Simulation summary

Calculations on Li3Bi (lithium bismuthide) (P6_3/mmc) (-2.4% uniaxial deformation along [0001]) with PW91 yield a hole mass (harmonic mean over directions) of 0.253 m_e.

With PBEsol+D3(BJ), we obtain for GaAl2As3 (I-4m2) (+2% uniaxial strain along [001]) a volume of 23 Å³ per atom.

Calculations on Na2CuClBr2 (P3m1) with PBE+D3(BJ) yield a calculated smallest direct gap of 1.584 eV.

Calculations on LiInS2 (lithium thioindate) (R3m) with revTPSS yield a mean electron effective mass of 0.20 electron masses.

With MACE-MPA-0 (machine-learned potential), we obtain for Pb5S3Se2 (R-3m) a formation energy of -0.6 eV per atom.

With DFT-PBEsol, we obtain for breithauptite (NiSb) (P63/mmc) (-1% biaxial strain in the (0001) plane) a lattice constant a of 3.874 Å, a lattice constant c of 5.127 Å, a density of 8.993 g/cm³, a mean distance to the nearest neighbour of 2.571 Å, a shortest distance from Ni to its first shell of neighbours of 2.563 Å and a longest distance from Ni to its first shell of neighbours of 2.578 Å. As measured, unstrained NiSb (NiAs type, P63/mmc) has a = 3.94, c = 5.14 Å. As measured, unstrained NiSb (hexagonal, P63/mmc) has a density of 8.74 g/cm³ (298 K).

With DFT (LDA), we obtain for Ge2Bi2Te5 (R3m) (+1% isotropic strain within the (0001) plane) an energy relative to the unstrained cell of 1.537 meV/atom and a mean in-plane stress, positive in tension of 0.797 GPa.

With PW91, we obtain for Sn4CuAu3 (P-3m1) (-2% isotropic strain within the (0001) plane) a density of states at the Fermi level of 0.353 states/eV per atom.

Calculations on GeSiO4 (P2_1) with HSE06@PBE yield a calculated band gap of 6.1 eV.

With DFT-PBEsol, we obtain for Cu2MnGaSe4 (I-4) (+1% uniaxial strain along [001]) a volume of 21 Å³ per atom.

With DFT-PBE, we obtain for HgZnSe2 (P3m1) an elastic constant C44 of 16.09 GPa, a Poisson's ratio (Hill average) of 0.334, a longitudinal speed of sound in a polycrystal of 3.321 km/s, a transverse speed of sound in a polycrystal of 1.657 km/s and an elastic Debye temperature of 184.5 K.

With PET-MAD-S 1.6 (machine-learned potential), we obtain for CdZn3S3Se (Pm) (remark: without LO-TO splitting) a highest zone-center phonon frequency of 328 cm⁻¹.

With DFT-PBE, we obtain for 3C-SiC (F-43m) an energy relative to the R3m structure of 0.49 meV/atom.

Calculations on AuCuI2 (R3m) with DFT-PBEsol yield a shear modulus (Hill average) of 9.37 GPa, a Young's modulus (Hill average) of 26.28 GPa, an elastic constant C11 of 54.96 GPa, an elastic constant C12 of 35.49 GPa and an elastic constant C13 of 38.42 GPa.

With mBJ, we obtain for Mg2SnGeN4 (Pc) (+0.75% isotropic strain within the (100) plane) a hole mass (harmonic mean over directions) of 0.802 m_e.

Calculations on Sc2InY2N5 (Immm) with DFT (r2SCAN) yield a volume of 13 Å³ per atom.

Calculations on Sc4YN5 (R-3m) with SevenNet-l3i5+D3(BJ) (machine-learned potential) yield a bulk modulus of 192 GPa.

With DFT-PBE, we obtain for Ti4NbN5 (C2/m) a formation energy of -1.6 eV per atom.

Calculations on MoWS2Se2 (P-6m2) (+1.5% biaxial strain parallel to (0001), zero out-of-plane strain) with GFN1-xTB (tight binding) yield a hole mass (harmonic mean over directions) of 1.010 m_e, an energy relative to the unstrained cell of 4.916 meV/atom and a mean in-plane stress, positive in tension of 2.811 GPa.

Calculations on rutile titanium dioxide (P4_2/mnm) with DFT-PBEsol yield a hole mass (harmonic mean over directions) of 2.917 m_e. Measurements on TiO2 (anatase, I41/amd) find a hole mass of 0.8 m_e (298 K).

Calculations on EuFeCo3C (P6/mmm) with PBE+U yield a net magnetic moment of 0.4 μB per atom.

Calculations on MgCdZn2Si2O8 (C2) (-1.5% biaxial strain in the (010) plane) with PBE0@PBE yield a calculated smallest direct gap of 5.306 eV.

Calculations on NaAlSi (P4/nmm) (+1.5% biaxial strain in the (001) plane) with DFT (LDA) yield a lowest optical phonon at the zone centre (negative if imaginary) of 116.1 cm⁻¹.

With rigid-ion Morse (force field), we obtain for SrCaZr2O6 (I-42m) a lowest optical phonon at the zone centre (negative if imaginary) of -120.0 cm⁻¹.

With PET-OMat-S (machine-learned potential), we obtain for Mn2Au (Cmcm) (remark: doubtful: it relaxed to a cell whose proportions differ from the given one's by over 8%) a formation energy of 0.1 eV per atom.

With DFT (r2SCAN), we obtain for manganese aluminum boride MAB phase a density of states within about 0.2 eV of the Fermi level of 0.325 states/eV per atom, a spin polarisation near the Fermi level of 54.66 % and a largest spin moment on one atom of 0.519 μB. In the lab, it shows an ordered moment of 0.71 μB (for Mn, at 1.6 K, by neutron diffraction).

With PET-OMAD-S (machine-learned potential), we obtain for BiNb2SbS4 (P-3m1) a volume of 21 Å³ per atom.

Calculations on V2NbMoO8 (Cmmm) with DFT-PBE yield a net magnetic moment of 0.3 μB per atom.

With PBE+D3(BJ), we obtain for W3MoSe3Te5 (Pm) (-0.8% uniaxial deformation along [010]) a volume of 23 Å³ per atom.

Calculations on cubic indium arsenide (F-43m) (-1.5% uniaxial deformation along [111]) with PET-OMat-S+D3(BJ) (machine-learned potential) (remark: without LO-TO splitting) yield a highest zone-center phonon frequency of 212 cm⁻¹. In experiments on unstrained InAs (F-43m), the highest zone-centre phonon is 216.3 cm⁻¹ (Raman line scan).

Calculations on ZrSiGe2 (P-4m2) with DFT (r2SCAN) yield a density of states within about 0.2 eV of the Fermi level of 0.372 states/eV per atom and a mean Fermi velocity of 3.113 10⁵ m/s.

With DFT-PBE, we obtain for In5NP2As2 (R3m) a calculated band gap of 0.0 eV.